First-principles data

1. cubic SnBaO3: r²SCAN+rVV10 cell volume per atom 14 Å³/atom [experimental value: volume 13.87 Å³/atom (diffraction)]
2. A15 V3Ga [Pm-3n]: B3LYP T_Debye 443 K [experimental value: Debye temperature 310 K (calorimetric, 0 K value, argon-quenched from 1250 °C)]